DFT results

Ni2GeSi in P21 by PET-OMat-S (machine-learned potential) → formation energy per atom -0.26 eV per atom
In2GaTe2Se in P3m1, Ge substituting for Ga, 1 in 4 by r2SCAN meta-GGA → unit cell dimension a 4.256 Å, c lattice constant 10.42 Å, average nearest-neighbor distance at the 6-coordinate dopant site 2.964 Å, relative change in mean atomic volume 0.031 %
alpha-germanium monotelluride (11-20), slab thickness = 16.9 Å by DFT (PBEsol) → ionization energy 4.72 eV
Co2 Mo2 Ni1 (110) in I4/mmm, slab thickness = 7.4 Å by DFT-LDA → E<sub>vac</sub> − E<sub>F</sub> 4.42 eV
Pd1 S1 Se1 in P2<sub>1</sub>3 by DFT (PBEsol) (remark: doubtful: it includes the strain energy of another functional's geometry) → ΔE<sub>mix</sub> vs. Pa-3 PdSe<sub>2</sub> and Pa-3 PdS<sub>2</sub> 17.41 meV per atom
Ge1 Mo1 Si1 (100) in I4mm, slab thickness = 9.8 Å by DFT (PBE) → density of states within about 0.2 eV of the Fermi energy 0.571 states/eV per atom
Nb1 S4 Sn1 in P2/m by PBE+D3(BJ) → formation energy per atom -0.77 eV per atom
Al5 As2 P3 (100) in Imm2, slab thickness = 7.9 Å by HSEsol → ionization energy 6.13 eV
Al1 In1 Sb2 in R3m by PET-OMAD-S (machine-learned potential) → volume per atom 31.8 Å³/atom
molybdenum mononitride (MoN) in P6<sub>3</sub>/mmc, carbon replacing nitrogen (CN), substituted fraction x = 1/16 by r2SCAN meta-GGA → substitution energy 0.44 eV
Cd1 Mg1 Se2 (11-20) in P3m1, slab thickness = 6.4 Å by DFT (PBEsol) → ionization energy 5.95 eV
gallium(III) antimonide (GaSb) in I-4m2, (100)-oriented surface, slab thickness = 16.3 Å by LDA (VWN) (remark: doubtful) → density of states within about 0.2 eV of the Fermi energy 0.435 states/eV per atom
Co3 Fe1 Mn2 P3 in Amm2 by r2SCAN meta-GGA (remark: doubtful: it includes the strain energy of another functional's geometry) → formation energy per atom -0.57 eV per atom
In1 Sn1 in I-4m2 by DFT-LDA → volume per atom 25.7 Å³/atom
KLi2PS4 in I-42m, neutral S-on-P antisite, 32-atom cell, from the pure elements by PET-OMat-S (machine-learned potential) → defect formation enthalpy ΔH<sub>f</sub> 3.53 eV
3R-molybdenum(IV) sulfide in R3m, 2D slab, 3-layer-thick film by HSE06@PBE → calculated minimum direct band gap 2.135 eV
C4 Hf2 Ti1 W1 in C2/m by r2SCAN meta-GGA → density of states within about 0.2 eV of the Fermi energy 0.292 states/eV per atom
monoclinic molybdenum(IV) telluride by PBE+D3(BJ) → average interlayer spacing 6.627 Å
ScTaO4 in P-1, (010) surface, 10.2 Å film by r2SCAN meta-GGA → specific surface energy 2.09 J m-2
Hf1 S1 Se1 in P2<sub>1</sub>/m, 2D slab, 3-layer-thick film by DFT-LDA → calculated minimum direct band gap 0.686 eV
Hf1 N4 Nb1 Zr2 in P-6m2, oxygen replacing nitrogen (ON) (next to 3 Nb and 3 Zr), substituted fraction x = 1/16 by MACE-MPA-0 (machine-learned potential) → substitution energy -1.04 eV
Mg2Si in Fm-3m by DFT (PBE) → G<sub>VRH</sub> 45.92 GPa, Young's modulus (Voigt–Reuss–Hill average) 107.7 GPa, c<sub>11</sub> 117.0 GPa, c<sub>12</sub> 23.62 GPa, c<sub>44</sub> 45.40 GPa, Poisson's ratio (Voigt–Reuss–Hill average) 0.172 [lab value: shear modulus 47.6 GPa (single crystal, isotropic average of measured single-crystal elastic constants), Young's modulus 110 GPa (resonant ultrasound), C11 121 GPa (single crystal, 298 K, adiabatic), C12 22 GPa (single crystal, 298 K, adiabatic), C44 46 GPa, Poisson's ratio 0.18]
Al1 La1 N6 Sc4 in C2/m by r2SCAN meta-GGA → unit cell dimension a 5.577 Å, cell parameter along the b axis 9.980 Å, c lattice constant 5.534 Å, volumetric mass density 4.860 g/cc, avg. NN distance r<sub>NN</sub> 2.157 Å, average bond length from Al to its 2 closest atoms 1.975 Å
N2 Na1 Ta1 (11-20) in R-3m, slab thickness = 9.3 Å by SevenNet-0 (machine-learned potential) → specific surface energy 1.32 J m-2
cubic perovskite SrCrO3 in Pm-3m, neutral Sr vacancy, 40-atom cell by vdW-DF2 → M<sub>tot</sub> per cell 0.230 μB, maximum local spin moment 1.407 μB
Al2 Ga3 Sb5, (11-20) surface slab, ~9 Å thick ({110} of the parent cubic lattice) by HSE06@PBE → E<sub>vac</sub> − E<sub>CBM</sub> 3.72 eV
As1 In3 N1 P1 in Imm2, neutral oxygen interstitial (O<sub>i</sub>), 30-atom simulation cell, with respect to the elemental phases by DFT (PBEsol) → defect formation enthalpy ΔH<sub>f</sub> -1.17 eV
Al1 Ga1 Sb2 (11-20) in R3m, slab thickness = 6.5 Å by DFT (PBEsol) → specific surface energy 0.62 J m-2
Ga4Al3Sb7 in Cm, As substituting for Sb (site 1 of 7), 1 in 21 by r2SCAN meta-GGA → unit cell dimension a 18.87 Å, cell parameter along the b axis 4.338 Å, c lattice constant 10.60 Å, average nearest-neighbor distance at the 4-coordinate dopant site 2.507 Å, relative change in mean atomic volume -1.197 %
Al4 O10 Ti1 Zr1 in Amm2 by AM05+U → direction-averaged hole mass m<sub>h</sub> (harmonic mean) 1.112 m_0
C1 Si9 in R3m by Tersoff (force field) (remark: without LO-TO splitting) → highest optical phonon frequency at Γ 1117 cm^-1
cubic niobium(IV) carbide by DFT (PBE) → density of states within about 0.2 eV of the Fermi energy 0.373 states/eV per atom, average electron speed at the Fermi level 8.007 10⁵ m/s